Computed values

Q: What does DFT-PBEsol give for Ni6Pd in #71?
A: The volume per atom is 11.0 Å^3/atom.

Task: estimate the PET-MAD-S 1.6 (machine-learned potential) result for ZrO2 in Pca21 (-1.5% uniaxial strain along [010]).
Answer: volume per atom 11.3 Å^3/atom
In the lab, unstrained ZrO2 (Pca21) shows a volume of 11.28 Å³/atom (diffraction).

Q: What does PBE+D3(BJ) give for SnZrSSe3 in #156?
A: The unit cell dimension a is 3.759 angstrom, the c-axis lattice parameter is 11.98 angstrom, the calculated density is 5.425 g/cm^3, the mean nearest-neighbour (NN) spacing is 2.661 angstrom, the shortest Se–X distance (X in the first shell) is 2.707 angstrom and the d_max from Se to its first coordination shell is 2.709 angstrom.

Q: What does DFT (LDA) give for TiPS3 in #148?
A: The magnetic moment is 0.00 μB/atom.

Q: What does DFT-PBEsol give for SnMg4SiO8 in #216 (-2.4% biaxial strain in the (001) plane, other dimensions held)?
A: The E_strain is 15.24 meV atom⁻¹ and the average in-plane normal stress (+ tensile, − compressive) is -9.881 GPa.

Task: estimate the RPBE result for cubic Ag2O.
Answer: arithmetic mean of the Voigt and Reuss shear moduli 0.96 GPa, Hill Young's modulus EH 2.86 GPa, elastic constant C11 58.04 GPa, elastic constant C12 56.08 GPa, elastic constant C44 0.95 GPa and Poisson's ratio (Hill) 0.492

Q: What does DFT-PBE give for Ga4P2AsSb in #82 (-0.8% biaxial strain in the (110) plane)?
A: The calculated band gap Eg is 0.82 eV.

Q: What does DFT (LDA) give for NiAs-type MnTe?
A: The magnetic moment is 0.00 μB/atom.

Task: estimate the vdW-DF result for Zr4CaO8 in #166.
Answer: near-Fermi-level density of states (DOS, window half-width ≈ 0.4 eV) 0.324 states/eV per atom

Task: estimate the SevenNet-l3i5 (machine-learned potential) result for Sn2GeSi3N8 in #6 (+3.6% biaxial strain in the (001) plane, other dimensions held).
Answer: E_strain 34.40 meV atom⁻¹ and average in-plane normal stress (+ tensile, − compressive) 11.24 GPa

Q: What does DFT (LDA) give for Sc2WN2O2 in P-6m2?
A: The near-Fermi-level density of states (DOS, window half-width ≈ 0.2 eV) is 0.343 states/eV per atom.

Q: What does DFT-PBE give for Ga4In4P5As3 in #8 (+1.6% uniaxial strain along [010], other dimensions held)?
A: The E_strain is 2.096 meV atom⁻¹ and the longitudinal stress in uniaxial tension (+) or compression (−) is 1.766 GPa.